With HSE06@PBE, we obtain for β-GaSe (biaxially strained by +2.4% in the (0001) plane) a calculated energy gap of 1.0 eV. As measured, unstrained GaSe (P63/mmc) has a band gap of 2.0 eV.